1. Al2SiO4(OH)2 in Pnma: vdW-DF-cx formation energy -2.50 eV/atom
2. A15 Nb3Pb: HSE06, corrected for spin-orbit coupling formation energy -0.01 eV/atom [measured: formation enthalpy -41.6 kJ/mol (high-temperature direct synthesis calorimetry)]